{"formula": "ordered Mg0.5Zn0.5O", "sg": "R3m", "case": "neutral interstitial oxygen, 28-atom cell", "observed": "Mg0.5Zn0.5O (alloy, P63mc): band gap = 4.5 eV (film)", "xc": "HSEsol", "calculated maximum bandgap in the neighbourhood of the Fermi energy [eV]": 3.489, "calculated HOMO-LUMO energy gap ΔE_HL [eV]": 3.489}
{"formula": "Pd", "observed": "bulk modulus = 189 GPa (fcc)", "xc": "r²SCAN", "bulk elastic modulus [GPa]": 186}
{"formula": "CdSnI3Br", "sg": "Cm", "xc": "rev-vdW-DF2", "mass density [g/cc]": 5.186, "mean nearest-neighbour distance [Å]": 2.968, "unit-cell parameter a [Å]": 13.88, "lattice constant b [Å]": 4.302, "cell length c [Å]": 7.558, "conventional unit-cell parameter β [deg]": 101.0}
{"formula": "MgCdZnO3", "sg": "Cm", "case": "(010) surface, 10.0 Å film", "xc": "GGA-PBE", "remark": "doubtful: it includes the strain energy of another functional's geometry", "surface energy γ [J/m²]": 0.95}
{"formula": "NiAs-type AlAs", "sg": "P63/mmc", "xc": "r²SCAN", "remark": "doubtful", "N(E) within ~0.4 eV of E_F [states/eV per atom]": 0.175}
{"formula": "HfZr3N4", "sg": "Pm-3m", "case": "O substituting for N (next to 6 Zr), 1 in 16", "xc": "r²SCAN", "N(E) within ~0.4 eV of E_F [states/eV per atom]": 0.299}
{"formula": "ordered LiTa0.5Nb0.5O3", "sg": "R-3", "xc": "MACE-MPA-0 (machine-learned potential)", "atomic volume [Å³/atom]": 11.0}
{"formula": "SnGeBi4Te8", "sg": "C2/m", "case": "sheet, 1 layer", "xc": "LDA", "ionization potential [eV]": 5.19}
{"formula": "β-SnTe(001) slab", "case": "15.7 Å film", "observed": "SnTe (cubic, Fm-3m): electron affinity = 4.5 eV (298 K)", "xc": "WC", "CBM depth below vacuum [eV]": 3.94}
{"formula": "B2 RuAl", "sg": "Pm-3m", "case": "Au substituting for Ru, 1 in 16", "xc": "r²SCAN", "unit-cell parameter a [Å]": 2.990, "mean distance between the dopant and its 8 nearest neighbours [Å]": 2.675, "ΔV/V (per-atom volumes) [%]": 0.756}
{"formula": "ordered Sn0.25Ge0.375Si0.375", "sg": "P3m1", "case": "gallium-for-tin substitution (next to 1 Ge and 3 Si), 1 in 8", "xc": "GGA-PBEsol", "unit-cell parameter a [Å]": 4.065, "cell length c [Å]": 13.44, "mean distance between the dopant and its 4 nearest neighbours [Å]": 2.415, "ΔV/V (per-atom volumes) [%]": -1.661}
{"formula": "ordered NiGe0.5Si0.5(100) slab", "sg": "Pmn21", "case": "5.1 Å film", "xc": "SevenNet-0 (machine-learned potential)", "surface energy γ [J/m²]": 1.27}